Calculated properties

Within revPBE+D3, lacunar spinel V4AlS8 (F-43m) is found to have a unit-cell edge length a of 9.447 angstrom. Measurements on it find a = 9.656 Å (X-ray powder diffraction).